Computed values

## GaCl3 (C2/m, #12)
DFT-r2SCAN results
length of lattice vector a: 12.374 Å
b: 6.953 Å
lattice constant c: 7.181 Å
beta: 126.42 degrees

## Na2ZnGe2S6 (Cc)
r2SCAN+D4 results
length of lattice vector a: 7.227 Å
b: 12.322 Å
lattice constant c: 11.455 Å
beta: 100.10 degrees

## Na2In2GeS6 (Cc, #9)
RPBE results
length of lattice vector a: 12.489 Å
b: 8.230 Å
lattice constant c: 12.771 Å
beta: 107.96 degrees
experiment: a = 12.165, b = 7.821, c = 12.236 Å (single crystal, 293 K, single-crystal X-ray diffraction, on the paper's own axes)

## K2CuIn3Se6 (C2/c)
PBE0 results
length of lattice vector a: 11.573 Å
b: 11.597 Å
lattice constant c: 21.586 Å
beta: 97.74 degrees

## chalcopyrite CdSnP2 (I-42d)
LAK results
length of lattice vector a: 6.025 Å
lattice constant c: 11.763 Å
experiment: a = 5.9 Å

## EuBiW2O9 (Pnma, #62)
DFT-PBEsol results
length of lattice vector a: 32.549 Å
b: 5.664 Å
lattice constant c: 3.941 Å
experiment: a = 32.295, b = 5.652, c = 3.985 Å (293 K, diffraction, on the paper's own axes)

## InBr3 (C2/m, #12)
DFT-PBE results
length of lattice vector a: 6.932 Å
b: 12.003 Å
lattice constant c: 7.580 Å
beta: 106.61 degrees
experiment: a = 6.646, b = 11.641, c = 6.633 Å (diffraction, on the paper's own axes)

## ScMn2 Laves phase
AM05 results
length of lattice vector a: 4.827 Å
lattice constant c: 7.932 Å
experiment: a = 5.032, c = 8.253 Å (powder)

## anatase TiO2 (I41/amd)
r2SCAN+D3 results
length of lattice vector a: 3.773 Å
lattice constant c: 9.531 Å
experiment: a = 3.785, c = 9.513 Å (anatase, powder, diffraction database)

## Mo2BC (Cmcm)
RPBE results
length of lattice vector a: 3.119 Å
b: 17.555 Å
lattice constant c: 3.082 Å

## Ti3GeC2 (P63/mmc)
SCAN results
length of lattice vector a: 3.081 Å
lattice constant c: 17.749 Å
experiment: a = 3.07, c = 17.76 Å

## γ′-Ni3Al
optB86b-vdW results
length of lattice vector a: 3.542 Å
experiment: a = 3.572 Å (AuCu3 I type (L1_2))

## 1T-VCl2
r2SCAN+D3 results
length of lattice vector a: 3.544 Å
lattice constant c: 5.818 Å
experiment: a = 3.6, c = 5.83 Å (CdI2 type, X-ray powder diffraction)

## rocksalt TbN
r2SCAN+D3 results
length of lattice vector a: 4.910 Å
experiment: a = 4.936 Å (NaCl type)

## USi3 (Pm-3m)
OFR2 results
length of lattice vector a: 3.995 Å
experiment: a = 4.04 Å (Cu3Au type)

## NaSi3BO8 (P-1, #2)
r2SCAN0 results
length of lattice vector a: 6.784 Å
b: 7.165 Å
lattice constant c: 7.405 Å
angle between the b and c axes: 115.38 degrees
beta: 100.62 degrees
interaxial angle gamma: 107.09 degrees
experiment: a = 7.839, b = 12.373, c = 6.807 Å (triclinic feldspar, B ordered in T1o, single crystal, 300 K, C-1 setting, single-crystal X-ray diffraction, on the paper's own axes)

## K3Mo10O30 (C2/m)
SCAN results
length of lattice vector a: 18.374 Å
b: 7.521 Å
lattice constant c: 9.951 Å
beta: 118.41 degrees

## CsSbSe2 (P21/c, #14)
vdW-DF-cx results
length of lattice vector a: 7.483 Å
b: 10.135 Å
lattice constant c: 7.474 Å
beta: 102.75 degrees

## BaSrTi2O6 (Fm-3m)
RPBE results
length of lattice vector a: 8.030 Å

## hcp Co
r2SCAN+D3 results
length of lattice vector a: 2.461 Å
lattice constant c: 3.998 Å
experiment: a = 2.502, c = 4.061 Å (α, hcp, 298 K)

## antifluorite K2Se (Fm-3m, #225)
PBE+D3 results
length of lattice vector a: 7.607 Å
experiment: a = 7.68 Å (fluorite, X-ray diffraction)

## D022 TaAl3 (I4/mmm)
B3LYP results
length of lattice vector a: 3.858 Å
lattice constant c: 8.599 Å
experiment: a = 3.842, c = 8.553 Å (diffraction)

## Ba3GeS5 (Pnma, #62)
BLYP results
length of lattice vector a: 12.511 Å
b: 9.712 Å
lattice constant c: 9.012 Å
experiment: a = 12.053, b = 9.55, c = 8.598 Å (296 K, diffraction, on the paper's own axes)

## calcite-type MnCO3
LAK results
length of lattice vector a: 4.796 Å
lattice constant c: 15.697 Å
experiment: a = 4.777, c = 15.664 Å (calcite type (rhodochrosite), 299 K, X-ray diffraction)